{"compound": "rock-salt CaTe", "method": "GW (G0W0@PBE)", "calculated minimum direct energy gap [eV]": 4.130}
{"compound": "ordered Ga0.75Al0.25N", "space_group": "#156", "system": "-0.75% [0001] uniaxial strain", "experiment": "Ga0.75Al0.25N (alloy, P63mc): band gap = 3.95 eV (film, 106 nm, 300 K, spectroscopic ellipsometry)", "method": "GW (G0W0@PBE)", "calculated minimum direct energy gap [eV]": 3.398}
{"compound": "CsBiNb2O7", "space_group": "#123", "method": "SCAN", "calculated minimum direct energy gap [eV]": 2.510}
{"compound": "SiC", "space_group": "#166", "experiment": "SiC (3C, F-43m): smallest direct gap = 6.0 eV (298 K)", "method": "PBE0@PBE", "calculated minimum direct energy gap [eV]": 3.269}